Simulation summary

Task: estimate the DFT (PBEsol) result for the Pt-Hg compound Pt₃Hg (space group Pm3̄m, #221) (-0.8% biaxial strain parallel to (111)).
Answer: cell volume per atom 16.0 Å3/atom

Task: estimate the PET-OMat-S (machine-learned potential) result for the Mn-Fe-Ni compound MnFe₂Ni₃ (space group C2/m, #12).
Answer: compression modulus 123 GPa

Q: What does DFT (PBEsol) give for the chromium gallium arsenide Cr₂GaAs (space group P2₁, #4) ([100]–[010] shear strain: +4.5%)?
A: The calculated energy band gap is 0.00 eV.

Task: estimate the AM05 result for GaAl3N4 (space group P-43m).
Answer: hole conductivity effective mass (directional harmonic mean) 0.634 m₀

Q: What does DFT-LDA give for NaCl-type caesium fluoride?
A: The cell volume per atom is 24.4 Å3/atom.
Measurements on CsF (Fm-3m) find a volume of 27.11 Å³/atom (diffraction).

Q: What does WC give for chalcopyrite MgSiAs2 (space group I-42d)?
A: The θ_D from elastic constants is 317.1 K.

Q: What does PET-OMAD-S (machine-learned potential) give for BeZn3S4 (space group P3m1)?
A: The cell volume per atom is 18.0 Å3/atom.

Q: What does DFT (PBE) give for TaWSi4 (space group C2/m) (-3% uniaxial strain along [100])?
A: The near-Fermi-level density of states (DOS, window half-width ≈ 0.2 eV) is 0.231 states/eV per atom, the E_strain is 18.50 meV per atom and the longitudinal stress in uniaxial tension (+) or compression (−) is -14.17 GPa.

Task: estimate the DFT (PBE) result for GaInN2 (space group P3m1) (remark: without LO-TO splitting).
Answer: highest phonon wavenumber at q = 0 (without LO–TO splitting) 619 1/cm

Q: What does optB88-vdW give for TiO2 (space group P6222) (+1% biaxial strain in the (10-10) plane)?
A: The E_strain is 1.014 meV per atom and the average in-plane stress (tensile positive) is 0.811 GPa.

Task: estimate the PET-MAD-S 1.6 (machine-learned potential) result for SnSi11 (space group C222) (-0.75% biaxial strain in the (001) plane).
Answer: cell volume per atom 16.3 Å3/atom

Q: What does DFT (PBEsol) give for the gadolinium scandium telluride GdScTe₂ (space group R3̄m, #166) (ε = +1.6% along [11̄00], all other strain components zero)?
A: The nearest-neighbor distance averaged over all atoms is 2.963 Å, the d_min(Gd–first shell) is 3.071 Å and the longest Gd bond length in the first coordination shell is 3.094 Å.

Q: What does DFT (PBE) give for Li2TaPO6 (space group R-3)?
A: The compression modulus is 185 GPa.

Q: What does PBE+D3(BJ) give for AlBNSb (space group P6̄m2, #187)?
A: The compression modulus is 70 GPa.

Q: What does DFT (PBEsol) give for YNbO₄ (yttrium orthoniobate) (space group I4̄m2, #119) (-1% uniaxial strain parallel to [110])?
A: The cell volume per atom is 14.5 Å3/atom.
Measurements on unstrained YNbO4 (C2/c) find a volume of 12.22 Å³/atom (diffraction).

Task: estimate the vdW-DF2 result for KScZr2O6 (space group Pmm2) (at 3 GPa).
Answer: cell volume per atom 14.8 Å3/atom

Q: What does DFT (PBE) give for VSi₅C₅Sn (space group Cm, #8)?
A: The magnetic moment is 0.04 μ_B/atom.

Q: What does DFT (PBEsol) give for SnSi4C5 (space group I-4) (at 6 GPa)?
A: The cell volume per atom is 11.0 Å3/atom.

Task: estimate the GFN1-xTB (tight binding) result for NaMo6Se8 (space group R-3) (+2.4% biaxial strain in the (0001) plane, other dimensions held).
Answer: near-Fermi-level density of states (DOS, window half-width ≈ 0.4 eV) 1.016 states/eV per atom, E_strain 9.093 meV per atom and average in-plane stress (tensile positive) 2.420 GPa

Task: estimate the SevenNet-0 (machine-learned potential) result for RuWMo2 (space group Fm-3m).
Answer: C11 304.4 GPa, C12 271.3 GPa and C44 -10.23 GPa

Q: What does GW (G0W0@PBE) give for BiSbTe₃ (space group R3m, #160)?
A: The calculated energy band gap is 0.53 eV.

Task: estimate the PBE+D3(BJ) result for Cd₂AsI (space group R3m, #160).
Answer: cell volume per atom 33.0 Å3/atom

Q: What does DFT (PBE) give for La2FeAlO6 (space group P4/mmm) (at 6 GPa)?
A: The lattice constant a is 3.782 Å, the cell length c is 7.632 Å, the theoretical density is 6.947 g/cm3, the nearest-neighbor distance averaged over all atoms is 2.043 Å, the d_min(Fe–first shell) is 1.891 Å and the longest Fe bond length in the first coordination shell is 1.940 Å.

Q: What does DFT (PBE) give for α-LiFeO2-type lithium indate (+2.4% equibiaxial strain in (001), other strain components zero)?
A: The calculated energy band gap is 1.70 eV.
When LiInO2 (I41/amd) is measured, the optical gap is 4.0 eV (from a Tauc plot, at an unstated temperature, by diffuse reflectance, on a powder).

Q: What does DFT (PBE) give for the calcium scandium vanadium oxide Ca₂ScVO₆ (space group I4/m, #87) (+2% equibiaxial strain in (001), other strain components zero)?
A: The average electron effective mass is 1.00 m₀.

Task: estimate the LAK result for TaFeO₂Se₂ (space group P2/m, #10) (remark: doubtful: it includes the strain energy of another functional's geometry).
Answer: ΔE_f -1.37 eV/atom

Task: estimate the DFT (PBE) result for ordered Al₀.₁₂₅In₀.₁₂₅Ga₀.₇₅Sb (space group F4̄3m, #216) (at p = 1.5 GPa).
Answer: cell volume per atom 29.9 Å3/atom

Task: estimate the PET-OMAD-S (machine-learned potential) result for CaGe₂ (calcium digermanide) (space group P3̄m1, #164).
Answer: lowest zone-center optical phonon frequency (negative if imaginary) 155.2 1/cm

Q: What does vdW-DF-cx give for 6H-SiC (space group P63mc) (started as P63mc (form 1)) (remark: doubtful: it includes the strain energy of another functional's geometry)?
A: The ΔE (vs. P3m1 phase) is -0.22 meV per atom.

Q: What does DFT (PBEsol) give for Cu2CoGeS4 (space group I-42m) (remark: not the ground state)?
A: The cell volume per atom is 17.5 Å3/atom.
When it is measured, the volume is 18.35 Å³/atom (diffraction).

Task: estimate the HSE06@PBE result for ordered WS₁.₂₅Se₀.₇₅ (space group Pm, #6) (+1% biaxial strain parallel to (001)).
Answer: calculated energy band gap 1.16 eV

Task: estimate the DFT (PBE) result for a freestanding sheet of MoNb₂S₅Se.
Answer: ΔE_f -0.96 eV/atom